Calculated properties

[BLYP] monoclinic Ti4CrWAl2Ga2 [P2/m, #10], 2/2 superlattice (remark: doubtful: it includes the strain energy of another functional's geometry): formation enthalpy = -0.16 eV atom⁻¹
[LAK] hexagonal Fe3Ir [P63/mmc, #194]: calculated band gap = 0.00 eV
[DFT (PBEsol)] tetragonal Zn2VSe4 [I-4, #82]: magnetic moment per atom = 0.14 μB/atom
[PET-OMAD-S (machine-learned potential)] orthorhombic tin antimonide [Pmna, #53], 4/4 superlattice: cell volume per atom = 27.5 A^3/atom; vs measured: SnSb (Fm-3m): volume 28.79 Å³/atom (diffraction)
[MS-PBEl] orthorhombic Hf4PdCu [Cmmm, #65]: average DOS within approximately ±0.4 eV of the Fermi level = 0.617 states/eV per atom
[r2SCAN meta-GGA] tetragonal Cr4BC [P4/nbm, #125], 1/1 superlattice: average DOS within approximately ±0.4 eV of the Fermi level = 0.773 states/eV per atom
[DFT (PBEsol)] rhombohedral Er2Ir3Ga [R-3m, #166]: magnetic moment per atom = 0.90 μB/atom
[r2SCAN meta-GGA] orthorhombic Nb2IrPtSi2 [Pmc21, #26], 1/1 superlattice: cell volume per atom = 15.0 A^3/atom
[DFT (PBEsol)] trigonal Ba3STe2 [P-3m1, #164]: directional harmonic mean hole mass ⟨1/mh*⟩⁻¹ = 0.412 m0
[PET-MAD-S 1.6 (machine-learned potential)] ZrSnO4 [Pmmn], 2 + 2 superlattice: cell volume per atom = 11.4 A^3/atom
[rVV10] rhombohedral TaNbS4 [R3m, #160], 2/2 superlattice: cell volume per atom = 19.8 A^3/atom
[PET-OMat-S (machine-learned potential)] orthorhombic TiSnS4 [Imma, #74], 1/1 superlattice: θD from the mean sound velocity = 309.8 K
[r2SCAN meta-GGA] monoclinic K4Sn4As2SbP [Cm, #8]: a-axis lattice constant = 26.69 Å, b-axis lattice constant = 4.178 Å, lattice parameter c = 7.244 Å, density = 3.986 g/cc, average nearest-neighbour interatomic distance = 2.918 Å, conventional unit-cell parameter β = 105.6 degrees
[PET-MAD-S 1.6 (machine-learned potential)] monoclinic Pd6SeS [C2/m, #12], 2/2 superlattice: formation enthalpy = -0.23 eV atom⁻¹
[DFT (PBEsol)] trigonal Sr2MnZnO2Se2 [P3m1, #156] (remark: doubtful: two programs disagree under PBEsol): strong-absorption edge at α = 10 × 10⁴ cm⁻¹ = 3.171 eV
[DFT-LDA] cubic Pd6SnPb [Fm-3m, #225], 1/1 superlattice: calculated band gap = 0.00 eV
[optB86b-vdW] orthorhombic Ta6AlGa [Amm2, #38], 1/1 superlattice: formation enthalpy = -0.14 eV atom⁻¹
[r2SCAN meta-GGA] Ti2SiGe [Pmc21], 1 + 1 superlattice: density = 5.314 g/cc, average nearest-neighbour interatomic distance = 2.518 Å, a-axis lattice constant = 3.681 Å, b-axis lattice constant = 5.052 Å, lattice parameter c = 6.602 Å, mean separation ⟨d⟩ between silicon and its 9 closest neighbors = 2.609 Å
[DFT-LDA] Ta2NiRh [Pmm2], 1 + 1 superlattice: calculated band gap = 0.00 eV
[TM] tetragonal Zr4IrCu [P4/mmm, #123] (remark: doubtful: it includes the strain energy of another functional's geometry): formation enthalpy = -0.33 eV atom⁻¹
[HSE06 hybrid DFT] YSiGe [P6/mmm], 1 + 1 superlattice: calculated band gap = 0.00 eV
[HSE12s] tetragonal Mg4Ru2CuAg [P4/mmm, #123], 2/2 superlattice: calculated band gap = 0.00 eV
[r2SCAN-L] GeSeS [P21/c], 2 + 2 superlattice: conduction-band effective mass = 0.82 m0
[vdW-DF3-opt1] rhombohedral Mo3W3Si2 [R32, #155], 1/1 superlattice: average DOS within approximately ±0.4 eV of the Fermi level = 0.462 states/eV per atom
[AM05] KAuCl4 [C2/c] (remark: doubtful: it includes the strain energy of another functional's geometry): formation enthalpy = -0.92 eV atom⁻¹; vs measured: KAuCl4 (P21/c): formation enthalpy -609 kJ/mol (isoperibol solution calorimetry)
[r2SCAN+rVV10] tetragonal Cr4In [I4/m, #87] (remark: not the ground state; doubtful): average DOS within approximately ±0.4 eV of the Fermi level = 0.742 states/eV per atom
[rev-vdW-DF2] trigonal HfTiCl6 [P-31m, #162]: cell volume per atom = 24.6 A^3/atom
[DFT (PBEsol)] cubic dichromium phosphide [Fm-3m, #225]: magnetic moment per atom = 1.13 μB/atom
[r2SCAN meta-GGA] hexagonal NaYbSe2 [P63/mmc, #194]: conduction-band effective mass = 0.51 m0
[r2SCAN meta-GGA] CdHgSeS [P3m1], 3 + 3 superlattice: cell volume per atom = 22.0 A^3/atom
[SevenNet-l3i5 (machine-learned potential)] trigonal Co4Al4GaGe [P-3m1, #164], 1/1 superlattice: cell volume per atom = 13.6 A^3/atom
[MS-PBEl] cubic Fe2CoGa [F-43m, #216]: average DOS within approximately ±0.4 eV of the Fermi level = 0.829 states/eV per atom, degree of spin polarisation around EF = -44.21 %, largest atomic spin magnetic moment = 2.590 Bohr magnetons